* Y6SbTe3S2 (C2/m): PET-MAD-S 1.6 (machine-learned potential) cell volume per atom 26.6 A^3/atom
* SrAgAl2Si (Imm2): r²SCAN cell volume per atom 20.8 A^3/atom
* Zr3AuN (Pm-3m): HSE06 cell volume per atom 17.4 A^3/atom
* La3B2N4 (Immm): r2SCAN+SOC cell volume per atom 14.2 A^3/atom
* Zn5Se2Te3 (Imm2): Stillinger-Weber (force field) cell volume per atom 26.1 A^3/atom
* Rh5Zn (P4/mmm): SevenNet-0 (machine-learned potential) cell volume per atom 14.3 A^3/atom
* OsHBrCl5 (Cm): HSE06+D3 cell volume per atom 26.6 A^3/atom
* Ag4Zn4InGa3 (P3m1): r²SCAN cell volume per atom 17.0 A^3/atom
* indium(I) sulfide (In2S) (P31m): PBEsol cell volume per atom 24.3 A^3/atom
* HfH2S2 (C2/m): PET-OMAD-S+D3(BJ) (machine-learned potential) cell volume per atom 16.6 A^3/atom
* 15R-zinc sulphide: PBEsol cell volume per atom 19.2 A^3/atom [observed: volume = 19.85 Å³/atom (15-layer polytype, diffraction)]
* Pb4SSeTe2 (C2/m): PET-MAD-S 1.6 (machine-learned potential) cell volume per atom 31.5 A^3/atom
* MgCu2O3 (Pmmn): PBEsol cell volume per atom 10.0 A^3/atom [observed: volume = 9.94 Å³/atom (diffraction)]
* Ag2HgGeTe3S (P1): r²SCAN cell volume per atom 29.7 A^3/atom
* GaAl2Se3 (C2/m): r2SCAN+D3(BJ) cell volume per atom 25.0 A^3/atom
* Au2C3SeS2 (P-1): PBEsol cell volume per atom 17.8 A^3/atom
* PbSbO2I (P2_1/m): AM05 cell volume per atom 24.3 A^3/atom
* Cd4HgSe5 (R3m): r²SCAN cell volume per atom 29.1 A^3/atom
* Hf3S5Te (R3): HSE06+D3 cell volume per atom 24.6 A^3/atom
* Ta2Co12AlGa (I4/mmm): SevenNet-0 (machine-learned potential) cell volume per atom 11.7 A^3/atom
* Pd2Pt2SiGe (Imma): r²SCAN cell volume per atom 15.5 A^3/atom
* TaW4Mo (P2_1/m): MACE-MPA-0 (machine-learned potential) cell volume per atom 16.3 A^3/atom
* Sr2GdO4 (Pbam): PBEsol cell volume per atom 15.7 A^3/atom
* vacancy-ordered double perovskite rubidium hexachlorostannate (Fm-3m): HISS cell volume per atom 29.9 A^3/atom [observed: volume = 28.94 Å³/atom (diffraction)]
* Sc6SbSe5 (C2/m): PET-OMat-S (machine-learned potential) cell volume per atom 21.4 A^3/atom
* Ga2SeSTe (Cc): PET-MAD-S 1.6 (machine-learned potential) cell volume per atom 27.4 A^3/atom
* magnesium metastannate (MgSnO3) (Cmcm): vdW-DF2 cell volume per atom 11.7 A^3/atom
* NiAlO4 (Pmmm): r²SCAN cell volume per atom 8.9 A^3/atom
* TiCu3Al2 (P6_3/mmc): r²SCAN cell volume per atom 13.5 A^3/atom
* Rb2Cd2OSe2 (P-1): PBEsol cell volume per atom 26.6 A^3/atom
* BaY2S3 (C2/m): r²SCAN cell volume per atom 24.2 A^3/atom
* CeBr3 (P63/m): PBEsol cell volume per atom 29.5 A^3/atom